We ran r²SCAN on BaV₄C₄ (Cmcm, no. 63) and found that its maximum local moment m_max is 0.06 Bohr magnetons, its saturation magnetic polarisation Js is 0.00 T and its abs((N_↑ − N_↓)/(N_↑ + N_↓)) at EF is 0.00 %.

We ran r²SCAN on Na5Mo7Si4N18 (P3m1) (remark: the magnetic order is undecided) and found that its maximum local moment m_max is 0.22 Bohr magnetons, its saturation magnetic polarisation Js is 0.04 T, its abs((N_↑ − N_↓)/(N_↑ + N_↓)) at EF is 27 % and its energy change from FM to the most stable non-FM ordering is 0.0 meV per magnetic atom.

We ran r²SCAN on FeCo₄Ge (Cmme, no. 67) and found that its maximum local moment m_max is 3.01 Bohr magnetons, its saturation magnetic polarisation Js is 1.62 T, its abs((N_↑ − N_↓)/(N_↑ + N_↓)) at EF is 55 % and its energy change from FM to the most stable non-FM ordering is 37 meV per magnetic atom.

We ran r²SCAN on In2Cr2Ti4N5 (P-3m1) and found that its maximum local moment m_max is 2.28 Bohr magnetons, its saturation magnetic polarisation Js is 0.00 T, its abs((N_↑ − N_↓)/(N_↑ + N_↓)) at EF is 0.00 % and its energy change from FM to the most stable non-FM ordering is -58 meV per magnetic atom.

We ran r²SCAN+rVV10 on CdZnMn2Te4 (I-42m) and found that its maximum local moment m_max is 4.33 Bohr magnetons, its saturation magnetic polarisation Js is 0.00 T and its energy change from FM to the most stable non-FM ordering is -69 meV per magnetic atom.

We ran r²SCAN on Ca₂Gd₄Al₇Si₃O₂₃N (C2, no. 5) (remark: the magnetic order is undecided) and found that its maximum local moment m_max is 6.86 Bohr magnetons, its saturation magnetic polarisation Js is 0.00 T and its energy change from FM to the most stable non-FM ordering is 0.0 meV per magnetic atom.

We ran r²SCAN on Sc₃CuZn₂N (Fd3̄m, no. 227) and found that its maximum local moment m_max is 0.02 Bohr magnetons, its saturation magnetic polarisation Js is 0.02 T and its abs((N_↑ − N_↓)/(N_↑ + N_↓)) at EF is 5 %.

When Al₂CmN₃ (Cmc2₁, no. 36) is calculated with r²SCAN, the maximum local moment m_max is 6.35 Bohr magnetons, the saturation magnetic polarisation Js is 1.07 T and the energy change from FM to the most stable non-FM ordering is 1 meV per magnetic atom.

We ran r²SCAN+U on Bi2NiO6 (P-31m) and found that its maximum local moment m_max is 1.74 Bohr magnetons, its saturation magnetic polarisation Js is 0.00 T and its energy change from FM to the most stable non-FM ordering is -7 meV per magnetic atom.

When KLi2Ti4Si8O24 (P-1) is calculated with r²SCAN (remark: the magnetic order is undecided), the maximum local moment m_max is 0.53 Bohr magnetons, the saturation magnetic polarisation Js is 0.07 T, the abs((N_↑ − N_↓)/(N_↑ + N_↓)) at EF is 100 % and the energy change from FM to the most stable non-FM ordering is 0.0 meV per magnetic atom.

When Ag3CuS3 (P21/m) is calculated with r²SCAN, the maximum local moment m_max is 0.21 Bohr magnetons, the saturation magnetic polarisation Js is 0.00 T, the abs((N_↑ − N_↓)/(N_↑ + N_↓)) at EF is 0.00 % and the energy change from FM to the most stable non-FM ordering is -16 meV per magnetic atom.

When (H₃O)PbFe₅(HSO₄)₆(SO₄)₆ (P1, no. 1) is calculated with r²SCAN+U+rVV10 (remark: the magnetic order is undecided), the maximum local moment m_max is 4.05 Bohr magnetons, the saturation magnetic polarisation Js is 0.06 T and the energy change from FM to the most stable non-FM ordering is -4 meV per magnetic atom.

We ran r²SCAN+rVV10 on Bi₇RuO₈(NO₃)₈ (P2, no. 3) and found that its maximum local moment m_max is 1.75 Bohr magnetons, its saturation magnetic polarisation Js is 0.00 T and its energy change from FM to the most stable non-FM ordering is -2 meV per magnetic atom.

We ran r²SCAN+U on PdTiO₃ (R3̄, no. 148) and found that its maximum local moment m_max is 1.24 Bohr magnetons, its saturation magnetic polarisation Js is 0.00 T and its energy change from FM to the most stable non-FM ordering is -20 meV per magnetic atom.

When Zn5Ni24RuO30 (C2/m) is calculated with r²SCAN+U, the maximum local moment m_max is 1.67 Bohr magnetons, the saturation magnetic polarisation Js is 0.00 T and the energy change from FM to the most stable non-FM ordering is -79.5 meV per magnetic atom.

We ran r²SCAN on NaLa₃Tl₄ (Im3̄m, no. 229) and found that its maximum local moment m_max is 0.13 Bohr magnetons, its saturation magnetic polarisation Js is 0.04 T, its abs((N_↑ − N_↓)/(N_↑ + N_↓)) at EF is 26 % and its energy change from FM to the most stable non-FM ordering is 6 meV per magnetic atom.

We ran r²SCAN+U on Ca₈PbCu₇F₃₂ (P2, no. 3) (remark: the magnetic order is undecided) and found that its maximum local moment m_max is 0.80 Bohr magnetons, its saturation magnetic polarisation Js is 0.09 T and its energy change from FM to the most stable non-FM ordering is 0.0 meV per magnetic atom.

When KTi₄GeO₂Te₂ (P4mm, no. 99) is calculated with r²SCAN, the maximum local moment m_max is 0.63 Bohr magnetons, the saturation magnetic polarisation Js is 0.04 T, the abs((N_↑ − N_↓)/(N_↑ + N_↓)) at EF is 19 % and the energy change from FM to the most stable non-FM ordering is -35 meV per magnetic atom.

We ran r²SCAN+rVV10 on Ti₃Sn₄OsO₁₆ (Pmmm, no. 47) and found that its maximum local moment m_max is 0.94 Bohr magnetons, its saturation magnetic polarisation Js is 0.00 T and its energy change from FM to the most stable non-FM ordering is -84 meV per magnetic atom.

When MnCoPd2 (Fm-3m) is calculated with r²SCAN, the maximum local moment m_max is 4.15 Bohr magnetons, the saturation magnetic polarisation Js is 0.51 T, the abs((N_↑ − N_↓)/(N_↑ + N_↓)) at EF is 33 % and the energy change from FM to the most stable non-FM ordering is -23 meV per magnetic atom.

We ran r²SCAN on Gd₄Y₁₂O₂₃ (P1, no. 1) (remark: the magnetic order is undecided) and found that its maximum local moment m_max is 6.86 Bohr magnetons, its saturation magnetic polarisation Js is 0.00 T and its energy change from FM to the most stable non-FM ordering is -1 meV per magnetic atom.

When HfTaMoO₆ (P4₂nm, no. 102) is calculated with r²SCAN+U+rVV10, the maximum local moment m_max is 1.74 Bohr magnetons, the saturation magnetic polarisation Js is 0.00 T and the energy change from FM to the most stable non-FM ordering is -6 meV per magnetic atom.

When Sr3Ir2O7 (P2/c) is calculated with r²SCAN, the maximum local moment m_max is 0.35 Bohr magnetons, the saturation magnetic polarisation Js is 0.00 T and the energy change from FM to the most stable non-FM ordering is -3 meV per magnetic atom. As measured, Sr3Ir2O7 (bilayer Ruddlesden-Popper, Ccce) has an ordered moment of 0.35 μB (single crystal, for Ir, single-crystal neutron diffraction).

When Eu₄Hf₁₃N₂₁ (C2/m, no. 12) is calculated with GGA-PBEsol (remark: the magnetic order is undecided), the maximum local moment m_max is 6.14 Bohr magnetons, the saturation magnetic polarisation Js is 0.61 T, the abs((N_↑ − N_↓)/(N_↑ + N_↓)) at EF is 98 % and the energy change from FM to the most stable non-FM ordering is 1 meV per magnetic atom.

When Y₃Ni₁₃Ru₂ (Cmmm, no. 65) is calculated with r²SCAN, the maximum local moment m_max is 0.91 Bohr magnetons, the saturation magnetic polarisation Js is 0.35 T, the abs((N_↑ − N_↓)/(N_↑ + N_↓)) at EF is 44 % and the energy change from FM to the most stable non-FM ordering is 20 meV per magnetic atom.

We ran r²SCAN on Hf₂IrHg (P4/nmm, no. 129) (remark: the magnetic order is undecided) and found that its maximum local moment m_max is 0.23 Bohr magnetons, its saturation magnetic polarisation Js is 0.00 T, its abs((N_↑ − N_↓)/(N_↑ + N_↓)) at EF is 0.00 % and its energy change from FM to the most stable non-FM ordering is -4 meV per magnetic atom.

When Ti₂Ge (P4/nmm, no. 129) is calculated with r²SCAN, the maximum local moment m_max is 0.55 Bohr magnetons, the saturation magnetic polarisation Js is 0.00 T, the abs((N_↑ − N_↓)/(N_↑ + N_↓)) at EF is 0.00 % and the energy change from FM to the most stable non-FM ordering is -8 meV per magnetic atom.

When Ru₂MnIn (Fm3̄m, no. 225) is calculated with r²SCAN, the maximum local moment m_max is 3.43 Bohr magnetons, the saturation magnetic polarisation Js is 0.00 T, the abs((N_↑ − N_↓)/(N_↑ + N_↓)) at EF is 0.00 % and the energy change from FM to the most stable non-FM ordering is -32 meV per magnetic atom.

When Li₂Fe₃Ir₈Al₃ (Pm3̄m, no. 221) is calculated with r²SCAN, the maximum local moment m_max is 3.34 Bohr magnetons, the saturation magnetic polarisation Js is 0.69 T, the abs((N_↑ − N_↓)/(N_↑ + N_↓)) at EF is 15 % and the energy change from FM to the most stable non-FM ordering is 68 meV per magnetic atom.

When FeBe₂ (P6₃/mmc, no. 194) is calculated with r²SCAN, the maximum local moment m_max is 2.47 Bohr magnetons, the saturation magnetic polarisation Js is 0.97 T, the abs((N_↑ − N_↓)/(N_↑ + N_↓)) at EF is 14 % and the energy change from FM to the most stable non-FM ordering is 57 meV per magnetic atom.

We ran r²SCAN+U on MoO(PO₄) (Cc, no. 9) and found that its maximum local moment m_max is 0.43 Bohr magnetons, its saturation magnetic polarisation Js is 0.00 T and its energy change from FM to the most stable non-FM ordering is -6 meV per magnetic atom.

When barium cuprate (BaCuO₂) (Cmcm, no. 63) is calculated with r²SCAN+U+rVV10, the maximum local moment m_max is 0.55 Bohr magnetons, the saturation magnetic polarisation Js is 0.00 T and the energy change from FM to the most stable non-FM ordering is -170 meV per magnetic atom.